Calculated properties

Crystal, Symmetry, Case, Functional, Average volume per atom [A^3/atom], lab value
LaCuSn2, "P4/nmm, No. 129", -, r2SCAN, 25, -
ferberite (FeWO4), P2/c, -, HSE06, 11, volume 11.25 Å³/atom (diffraction)
Bi4Ti3O12, "Cc, No. 9", -, r2SCAN, 13, Bi4Ti3O12 (Fmmm): volume 12.97 Å³/atom (diffraction)
Ca3Bi2O7, "Cmc2_1, No. 36", -, r2SCAN, 15, -
Y3N2, "Fddd, No. 70", -, r2SCAN+D4, 18, -
Eu2PdGe, "Amm2, No. 38", -, r2SCAN+rVV10, 26, -
La31Zr, Pm-3m, -, r2SCAN, 36, -
ThCr2Si2-type YIr2Si2, -, -, r2SCAN, 16, "YIr2Si2 (P4/nmm): volume 16.12 Å³/atom (293 K, diffraction)"
Sr7ZnZr8(BO3)16, "P1, No. 1", non-spin-polarized, r2SCAN0, 12, -
Pd5Pt5In2, "C2/m, No. 12", -, r2SCAN, 16, -
TlGaTe2, "I4/mcm, No. 140", -, HSE06, 32, volume 30.48 Å³/atom (diffraction)
ScCl, "Fm-3m, No. 225", non-spin-polarized, r2SCAN, 18, -
HfSi6Te8, R-3, -, r2SCAN+rVV10, 30, -
1T-SnSe2, P-3m1, -, r2SCAN+rVV10, 26, volume 25.74 Å³/atom (diffraction)
ErFe5Al7, "Imm2, No. 44", -, r2SCAN, 14, -
NaPb31Se32, Pm-3m, -, r2SCAN+rVV10, 29, -
FeBe8Si7As12P4, "P1, No. 1", -, r2SCAN, 18, -
LaGe, "Pnma, No. 62", -, r2SCAN, 27, LaGe (Cmcm): volume 26.46 Å³/atom (diffraction)
La3PtSi3, "Imm2, No. 44", -, r2SCAN, 25, -
La2MgNi9, R3m, -, r2SCAN, 14, -
Co3Os4, "R-3m, No. 166", -, r2SCAN, 14, -
SnSb4Te7, "P-3m1, No. 164", -, r2SCAN+rVV10, 33, -
HfRh3C, "Pm-3m, No. 221", -, r2SCAN+rVV10, 14, -
Ni5Be4Zn, "P4/mmm, No. 123", -, r2SCAN, 9, -